vdW-DF3-opt1 run on MgZnNa2F6 in Fm-3m finished: lowest zone-center optical phonon frequency (negative if imaginary) = -135.1 cm-1
DFT (r2SCAN) run on Ba-Zn compound BaZn₃ in P4/mmm finished: lowest zone-center optical phonon frequency (negative if imaginary) = 72.20 cm-1
Stillinger-Weber (force field) run on SSe₂TeZn₄ in Pmm2, +1.2% shear deformation between [100] and [010] finished: lowest zone-center optical phonon frequency (negative if imaginary) = 68.86 cm-1
DFT-PBEsol run on lanthanum scandium oxide (La₄Sc₂O₉) in P3m1 finished: lowest zone-center optical phonon frequency (negative if imaginary) = 51.09 cm-1, average high-frequency dielectric constant = 5.064, isotropically averaged refractive index n(λ → ∞) = 2.250, optical birefringence (extraordinary minus ordinary) = -0.046
DFT (r2SCAN) run on yttrium gallium vanadium oxide (YGaV₂O₈) in I4̄ finished: lowest zone-center optical phonon frequency (negative if imaginary) = -83.91 cm-1, average high-frequency dielectric constant = 5.356, isotropically averaged refractive index n(λ → ∞) = 2.314, optical birefringence (extraordinary minus ordinary) = -0.189
DFT-PBEsol run on Ca₂HP in P3̄m1 finished: lowest zone-center optical phonon frequency (negative if imaginary) = -416.2 cm-1
rVV10 run on tantalum vanadium sulfide (TaV₂S₆) in R3̄ finished: lowest zone-center optical phonon frequency (negative if imaginary) = -137.8 cm-1
DFT (LDA) run on rubidium thallium selenide (RbTlSe) in R3m finished: lowest zone-center optical phonon frequency (negative if imaginary) = 70.13 cm-1
DFT (LDA) run on Cl₂GaI in C2/m, 6 GPa finished: lowest zone-center optical phonon frequency (negative if imaginary) = -43.09 cm-1
SevenNet-l3i5 (machine-learned potential) run on magnesium hafnium nitride (MgHfN₂) in R3̄m, 7.5 GPa finished: lowest zone-center optical phonon frequency (negative if imaginary) = 175.0 cm-1
DFT (r2SCAN) run on Al₂AsIn₂P₃ in P4̄m2, [110] axis strained by +3%, remaining dimensions unchanged finished: lowest zone-center optical phonon frequency (negative if imaginary) = 55.88 cm-1
DFT (r2SCAN) run on calcium nickel fluoride (CaNiF₆) in R3̄ finished: lowest zone-center optical phonon frequency (negative if imaginary) = 119.2 cm-1, average high-frequency dielectric constant = 2.703, isotropically averaged refractive index n(λ → ∞) = 1.644, optical birefringence (extraordinary minus ordinary) = 0.025
DFT (r2SCAN) run on GeSiTa₂Ti₂ in P4mm, +0.75% shear deformation between [110] and [001] finished: lowest zone-center optical phonon frequency (negative if imaginary) = 76.67 cm-1
SevenNet-l3i5 (machine-learned potential) run on Mg₃O₈SiZn₃ in C2/m finished: lowest zone-center optical phonon frequency (negative if imaginary) = 73.64 cm-1
r2SCAN+D3(BJ) run on Br₂NbTe₂ in P1̄, +1.5% biaxial strain parallel to (001) finished: lowest zone-center optical phonon frequency (negative if imaginary) = 53.59 cm-1
hybrid DFT (HSE06) run on MgYScAu2 in I-4m2 finished: lowest zone-center optical phonon frequency (negative if imaginary) = 70.47 cm-1
MACE-MPA-0 (machine-learned potential) run on Cd₄GeO₈Sn in C2/m, +0.5% biaxial strain parallel to (010) finished: lowest zone-center optical phonon frequency (negative if imaginary) = 65.98 cm-1
DFT (r2SCAN) run on Ti-Co-Ni compound Ti₄Co₇Ni in P2/m, 10 GPa finished: lowest zone-center optical phonon frequency (negative if imaginary) = -41.40 cm-1
PET-OMat-S (machine-learned potential) run on TaAl2W3 in P4/mmm finished: lowest zone-center optical phonon frequency (negative if imaginary) = 87.43 cm-1
rVV10 run on HfW2S6 in P-31m finished: lowest zone-center optical phonon frequency (negative if imaginary) = -87.89 cm-1
r2SCAN+D3(BJ) run on S₃Se₃SiSn₂ in P3m1 finished: lowest zone-center optical phonon frequency (negative if imaginary) = 19.38 cm-1
PET-OMat-S+D3(BJ) (machine-learned potential) run on O₄TeZn in P2/c, 4 GPa finished: lowest zone-center optical phonon frequency (negative if imaginary) = 125.2 cm-1
rVV10 run on MnTe2 in P-3m1 finished: lowest zone-center optical phonon frequency (negative if imaginary) = 87.28 cm-1
r2SCAN+D3(BJ) run on α-lithium oxide finished: lowest zone-center optical phonon frequency (negative if imaginary) = 485.2 cm-1, average high-frequency dielectric constant = 2.731, isotropically averaged refractive index n(λ → ∞) = 1.653, optical birefringence (extraordinary minus ordinary) = 0.000; vs experiment: electronic permittivity 2.68 (infrared reflectivity), refractive index 1.644 (cubic, at 589 nm, 298 K)